Calculated properties

FeAsTe(100) slab (space group P21/c, no. 14), 11.2 Å film | DFT-r2SCAN | ionization potential: 4.98 eV
MoRb2O2S2(001) slab (space group C2/c, no. 15), 12.7 Å film | MGGAC | ionization potential: 6.21 eV
ordered Rb0.5K2.5P(11-20) slab (space group P3m1, no. 156), 5.7 Å film | vdW-DF-cx | ionization potential: 1.00 eV
ordered Mg0.75Zn0.25O(010) slab (space group Cm, no. 8), 6.6 Å film | r²SCAN+D3(BJ) | ionization potential: 5.72 eV
GaIn2BiS6(010) slab (space group P21/m, no. 11), 3.8 Å film | HISS+SOC | ionization potential: 7.47 eV
ordered GaP0.4As0.2Sb0.4(100) slab (space group Imm2, no. 44), 8.1 Å film | WC | ionization potential: 4.59 eV
ordered HgSe0.5Te0.5(110) slab (space group Pmn21, no. 31), 12.0 Å film | PBEsol+D3 | ionization potential: 5.28 eV
SnCd2Pb2Se5(010) slab (space group R-3m, no. 166), 8.4 Å film | DFT-r2SCAN | ionization potential: 4.81 eV
Rb2TlBr3 (space group Immm), (001) surface, 7.2 Å film | DFT-r2SCAN | ionization potential: 4.89 eV
MgBa2AsSb, film, in (100) orientation,, about 10 Å thick (on the ordered crystal's own axes), with Ca for the outermost Ba | DFT-r2SCAN | ionization potential: 3.85 eV
TiCaN2(100) slab (space group Pmmn, no. 59), 3.6 Å film | DFT-HSE06 | ionization potential: 3.89 eV
ordered Cd0.4Zn0.6S(100) slab (space group C2, no. 5), 4.4 Å film | DFT-HSE06 | ionization potential: 6.75 eV
orthorhombic SnSrO3(001) slab (space group Pnma, no. 62), 5.7 Å film | HSE12s | ionization potential: 6.30 eV; vs measured: SnSrO3 (Pnma): ionisation energy = 7.923 eV (film, 11 nm, in situ UPS)
wurtzite-derived Mg2SbN3(100) slab (space group Cmc21, no. 36), 5.1 Å film | vdW-DF3-opt2 | ionization potential: 4.88 eV
ordered Sn0.8Ge0.2SSe (space group Cm, no. 8), freestanding sheet, 2 layers | HSE06+D3 (remark: doubtful) | ionization potential: 6.82 eV
TiHf2S6, freestanding sheet | DFT-PBEsol | ionization potential: 6.10 eV
CsAlSe2 (space group C2/c), (001) surface, 11.1 Å film | WC | ionization potential: 5.02 eV
CoY6Br10(001) slab (space group P-1, no. 2), 8.4 Å film | DFT-PBEsol | ionization potential: 3.90 eV
InMgBr3(010) slab (space group Pnma, no. 62), 3.9 Å film | DFT-r2SCAN | ionization potential: 6.44 eV
Cs5H4Br (space group C2/m), (110) surface, 13.0 Å film | HSEsol | ionization potential: 3.58 eV
Cd2BeO3(110) slab (space group Cmc21, no. 36), 5.0 Å film | SG4 | ionization potential: 5.27 eV
Si2GeSn (space group Ama2), (100) surface, 12.1 Å film, hydrogen-capped | sX-LDA | ionization potential: 4.68 eV
SnAu2BaS4(010) slab (space group I222, no. 23), 11.5 Å film | HISS | ionization potential: 6.86 eV
Ga2NP, film, in (110) orientation,, about 9 Å thick (on the ordered crystal's own axes), with As for the outermost P | r²SCAN-L | ionization potential: 5.37 eV